Computed values

HSE06 hybrid DFT gives BeHgCdSe3 (space group Imm2) a volume per atom of 24.6 Å³ per atom. r2SCAN meta-GGA predicts that Zr2NiSi2 (space group Immm) has a volume per atom of 15.9 Å³ per atom. r2SCAN meta-GGA predicts that Fe5CoTe6 (space group R-3) has a volume per atom of 20.2 Å³ per atom. LAK predicts that Sc2Se3 (space group P21/m) has a volume per atom of 25.6 Å³ per atom. vdW-DF2 predicts that hexagonal-diamond Ge has a volume per atom of 26.4 Å³ per atom. Experimentally, Ge (Fd-3m) has a volume of 22.64 Å³/atom (298 K, diffraction). r2SCAN meta-GGA predicts that tetragonal PbTiO3 (space group P4mm) (-2% uniaxial strain along [100]) has a volume per atom of 13.3 Å³ per atom. When unstrained PbTiO3 (P4mm) is measured, the volume is 12.67 Å³/atom (158 K, diffraction). DFT (PBEsol) predicts that Ga5AlP4As2 (space group P3m1) (-1% uniaxial strain along [11-20]) has a volume per atom of 21.1 Å³ per atom. DFT (PBEsol) predicts that TaVSn2 (space group I4mm) has a volume per atom of 20.3 Å³ per atom. SCAN predicts that ScInAl2N4 (space group P-4m2) has a volume per atom of 12.5 Å³ per atom. HSE12 predicts that Ag2CdSnTe4 (space group I-42m) has a volume per atom of 33.9 Å³ per atom. HISS gives Sc6Pd3LiAg2 (space group Immm) a volume per atom of 18.9 Å³ per atom. r2SCAN meta-GGA gives IrNiSi4 (space group R-3m) a volume per atom of 14.2 Å³ per atom. DFT (PBEsol) gives NaCdPO4 (space group I-4) a volume per atom of 15.5 Å³ per atom. As measured, NaCdPO4 (Pna21) has a volume of 12.71 Å³/atom (diffraction). HISS gives CuHg2InSe4 (space group Cm) a volume per atom of 26.6 Å³ per atom. MACE-MPA-0+D3(BJ) (machine-learned potential) predicts that TeOSe (space group P21/m) has a volume per atom of 21.5 Å³ per atom. r2SCAN meta-GGA gives Ga2AlN2P (space group P3m1) (under biaxial strain of +1% in the (11-20) plane) a volume per atom of 14.0 Å³ per atom. BEEF-vdW gives NiPdAg2O4 (space group P2/m) a volume per atom of 13.3 Å³ per atom. DFT (PBEsol) predicts that K2PCl5 (space group I4mm) has a volume per atom of 27.5 Å³ per atom. r2SCAN+SOC predicts that Ca2CuS3 (space group Immm) has a volume per atom of 20.9 Å³ per atom. DFT-LDA gives Ra3SrO4 (space group Cmmm) a volume per atom of 20.7 Å³ per atom. DFT (PBEsol) predicts that CuSnP2 (space group I-42d) has a volume per atom of 20.7 Å³ per atom. DFT (PBEsol) gives BiCuSeO (space group P4/nmm) (under biaxial strain of -0.75% in the (001) plane) a volume per atom of 16.8 Å³ per atom. PET-MAD-S 1.6 (machine-learned potential) predicts that Cs3ZnF6 (space group P-1) (remark: doubtful) has a volume per atom of 20.4 Å³ per atom. HSE06+D3(BJ) predicts that In3Te4 (space group R-3m) (under uniaxial strain of +1.5% in the [1-100] direction) has a volume per atom of 29.2 Å³ per atom.